{"compound": "Sc2TaNbO8", "space_group": "P2", "system": "-2.25% uniaxial strain along [001], other dimensions held", "method": "r²SCANh", "computed VBM–CBM gap [eV]": 5.1}
{"compound": "CuWS4", "space_group": "P-1", "method": "TPSS", "computed VBM–CBM gap [eV]": 0.0}
{"compound": "corundum-type V2O3", "space_group": "R-3c", "system": "no spin", "method": "PBE", "computed VBM–CBM gap [eV]": 0.0, "expt.": "V2O3 (phase not stated): band gap = 0.6 eV (approximate, insulating phase below about 150 K)"}
{"compound": "CuBS2", "space_group": "R3m", "method": "PBEsol", "computed VBM–CBM gap [eV]": 0.2, "expt.": "CuBS2 (I-42d): optical gap = 3.61 eV (at an unstated temperature, by diffuse reflectance, on a powder)"}
{"compound": "LaAgSTe", "space_group": "#14", "system": "+0.8% biaxial strain parallel to (010)", "method": "PBEsol", "computed VBM–CBM gap [eV]": 0.6}
{"compound": "GaIn5P3As3", "space_group": "#156", "method": "PBEsol+D3(BJ)", "remark": "doubtful: the gap is so narrow that the bands may be crossed or inverted", "computed VBM–CBM gap [eV]": 0.1}
{"compound": "NaTaSO2", "space_group": "P4/mmm", "system": "-1% biaxial strain in the (110) plane", "method": "GW (G₀W₀@PBE)", "computed VBM–CBM gap [eV]": 2.3}
{"compound": "Ga3AlO6", "space_group": "R3", "system": "+3% biaxial strain in the (0001) plane", "method": "HSE06@PBE", "computed VBM–CBM gap [eV]": 4.0, "expt.": "Al0.5Ga1.5O3 (alloy, monoclinic beta, C2/m): band gap = 5.15 eV (film, XPS energy loss onset)"}
{"compound": "MgCd2Se3", "space_group": "P21", "method": "r2SCAN", "computed VBM–CBM gap [eV]": 1.8}
{"compound": "H2FeO2", "system": "sheet, +1% biaxial strain in its plane", "method": "LDA", "computed VBM–CBM gap [eV]": 0.0}
{"compound": "Ba2CaTi3O9", "space_group": "P4/mmm", "system": "+1.5% biaxial strain in the (001) plane, other dimensions held", "method": "PBE", "computed VBM–CBM gap [eV]": 1.7}
{"compound": "chalcopyrite LiInTe2", "system": "(001)-plane biaxial strain: +4.5%, cell clamped out of plane", "method": "HSE06", "computed VBM–CBM gap [eV]": 1.9, "expt.": "unstrained LiInTe2 (tetragonal, I-42d): band gap = 1.5 eV (direct)"}